monoclinic ZrPtZn3 (P2_1/m, No. 11)
functional: r2SCAN
interband ε2 (3 eV): 14
interband ε2 (5 eV): 9.7

C14H11NO2S (P-1)
functional: r2SCAN+rVV10
electrons per atom (filled shells, N 2p): 3.4
band centre from the valence band top (filled shells, N 2p): -3.64 eV
electrons per atom (filled shells, S 3p): 1.5
band centre from the valence band top (filled shells, S 3p): -7.15 eV

BaCaZr8(PO4)12 (P-1)
functional: HSE06
calculated band gap with spin-orbit coupling: 6.30 eV

monoclinic Ag2CuPdF6 (P2_1/c, No. 14)
functional: r2SCAN+U
nearest neighbours (Cu–F): 1.93 Å
nearest neighbours (Pd–F): 2.15 Å
nearest neighbours (Ag–F): 2.37 Å

monoclinic NaScGe2O6 (C2/c, No. 15)
functional: r2SCAN shifted to the HSE06 gap
onset of direct absorption at 1 per μm: 5.95 eV
calculated onset above band gap: 0.32 eV
onset of direct absorption at 10 per μm: 6.49 eV
direct absorption at 589 nm: 0.00 per μm
efficiency of an ideal solar cell 0.5 μm thick by direct absorption: 0.0 %

monoclinic CaAg2MgF6 (P2_1/c, No. 14)
functional: r2SCAN
shear modulus: 26.5 GPa
Young's modulus: 71.8 GPa
Poisson ratio: 0.35
density: 4.87 g/cm³
hydrostatic bulk modulus: 81.6 GPa
universal anisotropy index: 0.28

lacunar spinel GaNb4Se8
functional: HSE06
calculated band gap: 0.36 eV
expt.: band gap = 0.12 eV (cubic lacunar spinel (high-temperature phase), single crystal, four-probe dc resistivity)

monoclinic Sr2Ag2ZrS5 (C2/m, No. 12)
functional: r2SCAN
gap slope with pressure: -40.3 meV/GPa
calculated gap slope with log volume: 2.69 eV
calculated least direct gap slope with log volume: 1.92 eV
hydrostatic bulk modulus: 66.8 GPa

rhombohedral BaCr6S8 (R-3, No. 148)
functional: r2SCAN
bulk modulus: 56 GPa

TaVSi2As2 (P4mm)
functional: r2SCAN
remark: metallic, and in good metals electrons carry most of the heat
bulk over shear modulus: 1.43
longitudinal sound speed: 6.27 km/s
transverse sound speed: 3.77 km/s
mean sound speed: 4.17 km/s
Debye temperature: 502 K
minimum lattice thermal conductivity: 1.3 W/(m K)

orthorhombic FrKAu2 (Amm2, No. 38)
functional: r2SCAN
energy above hull: 31 meV/atom
density: 7.25 g/cm³
formation energy with spin-orbit coupling: -0.267 eV/atom
states at Fermi level with spin-orbit coupling: 0.004 per eV per atom

hexagonal LaPdZn (P-62m, No. 189)
functional: r2SCAN
formation energy: -0.71 eV/atom

tetragonal Sr2Ni3CuAs4 (P-4m2, No. 115)
functional: r2SCAN
reflectance (450 nm): 25 %
reflectance (550 nm): 32 %
reflectance (633 nm): 55 %
reflectance (650 nm): 58 %

tetragonal Ti4NiCu (P4/mmm, No. 123)
functional: r2SCAN
magnetic moment: 0.00 μB/atom

ilmenite CoMnO3
functional: r2SCAN+U
electron density of states mass: 6.2 m_e
effective density of conduction states at 300 K: 3.9e+20 per cm³
distance to the next conduction band of its spin: 0.17 eV
distance to the conduction bottom of the other spin: 0.89 eV
hole mass: 3.1 m_e
hole density of states mass: 6.6 m_e

rhombohedral ScCuAu4Al2 (R-3m, No. 166)
functional: r2SCAN
bulk modulus: 114 GPa

triclinic Ag3AuTe2 (P-1, No. 2)
functional: r2SCAN+rVV10
elastic constant (C45): 0.8 GPa
elastic constant (C46): -0.3 GPa
elastic constant (C56): -0.2 GPa

monoclinic InGeF7 (P2_1, No. 4)
functional: r2SCAN + spin-orbit coupling
valence spin splitting: 0.00 meV
conduction spin splitting: 0.00 meV

orthorhombic TaWMo2 (Imm2, No. 44)
functional: r2SCAN
reflectance (450 nm): 55 %
reflectance (550 nm): 56 %
reflectance (633 nm): 58 %
reflectance (650 nm): 58 %

tetragonal ThAgAsO (P4/nmm, No. 129)
functional: r2SCAN
distance to the next valence band: 0.00 eV

tetragonal La2MgSb4 (P-4m2, No. 115)
functional: r2SCAN+rVV10
remark: metallic, and in good metals electrons carry most of the heat
bulk over shear modulus: 1.84
longitudinal sound speed: 3.95 km/s
transverse sound speed: 2.22 km/s
mean sound speed: 2.47 km/s
Debye temperature: 235 K
minimum lattice thermal conductivity: 0.48 W/(m K)

tetragonal Y2InSi2 (P4/mbm, No. 127)
functional: r2SCAN
shear modulus: 51.7 GPa
Young's modulus: 127 GPa
Poisson ratio: 0.23
density: 5.32 g/cm³
hydrostatic bulk modulus: 77.6 GPa
universal anisotropy index: 0.49

triclinic Ni5(SeO3)4Br2 (P-1, No. 2)
functional: r2SCAN+U
volume: 14.7 Å³/atom
expt.: volume = 14.56 Å³/atom (293 K, diffraction)

hexagonal Pa3Ru2RhGa3 (P-62m, No. 189)
functional: r2SCAN
plasma frequency: 2.22 eV
rms Fermi velocity: 2.27 ×10⁵ m/s
resistivity times mean free path: 24.1 ×10⁻¹⁶ Ω m²
lowest plasma frequency: 1.94 eV
highest plasma frequency: 2.70 eV
resistivity times mean free path along best axis: 15.9 ×10⁻¹⁶ Ω m²